Computed values

Q: What does hybrid DFT (HSE06) give for the (100) surface plane of YbAu2Si2 (I4/mmm, #139) (4.3 Å slab) (remark: doubtful: it includes the strain energy of another functional's geometry)?
A: The surface energy is 1.03 J m-2.

Task: estimate the DFT-PBEsol result for In3SnBi (C2/m, #12) (remark: without LO-TO splitting).
Answer: highest phonon wavenumber at q = 0 (without LO–TO splitting) 107 1/cm

Q: What does DFT (r2SCAN) give for the (11-20) surface plane of PdGaO2 (R-3m, #166) (13.2 Å slab)?
A: The electronic DOS in a window of about ±0.2 eV centered on the Fermi energy is 0.135 states/eV per atom.

In experiments on Sc2Si2O7 (C2/m), the volume is 11.47 Å³/atom (diffraction).
Q: What does DFT-PBEsol give for Sc2Si2O7 (scandium disilicate) (P2_1/c, #14)?
A: The V/N is 11.4 Å3/atom.

Task: estimate the HSE03 result for the (100) surface plane of Pd2AuAg2In2 (C2/m, #12) (9.1 Å slab) (remark: doubtful: it includes the strain energy of another functional's geometry).
Answer: surface energy 0.95 J m-2

Q: What does HSEsol give for Na3LiB4C4 (P-6m2, #187)?
A: The computed band gap is 0.51 eV.

Q: What does hybrid DFT (HSE06) give for the (100) surface of Ti2CoIn (C2/m) (18.5 Å film) (remark: doubtful: it includes the strain energy of another functional's geometry)?
A: The surface energy is 1.74 J m-2.

Task: estimate the DFT-PBEsol result for Ni substituting for Nb in fergusonite YNbO4 (C2/c) (1 in 4).
Answer: substitutional energy 10.09 eV

Task: estimate the DFT (r2SCAN) result for the neutral C(i) defect in Ca3Ga4Al2 (C2/m, #12) (27-atom supercell, referenced to the pure elements).
Answer: formation energy E_f 1.62 eV

Q: What does rev-vdW-DF2 give for the Na(Ca) defect in CaZnIn5 (P4/mmm, #123) (sublattice concentration 1/4) (remark: doubtful: it includes the strain energy of another functional's geometry)?
A: The substitutional energy is 1.03 eV.

Q: What does DFT (r2SCAN) give for HfPd5Cu2 (C2/m, #12)?
A: The length of lattice vector a is 5.724 Å, the cell parameter along the b axis is 5.724 Å and the lattice parameter c is 7.649 Å.

Task: estimate the DFT (r2SCAN) result for Sn2Pt3S3Se7 (P3m1).
Answer: electronic DOS in a window of about ±0.4 eV centered on the Fermi energy 0.114 states/eV per atom